DFT results

At the PBEsol level, Ba2TiSnO6 (space group P4/mmm) (-0.8% biaxial strain in the (100) plane) shows a volume of 13 Å³ per atom.
In experiments on MgAg (Pm-3m), the volume is 17.64 Å³/atom (diffraction). According to LDA, B2 MgAg has a volume of 17 Å³ per atom.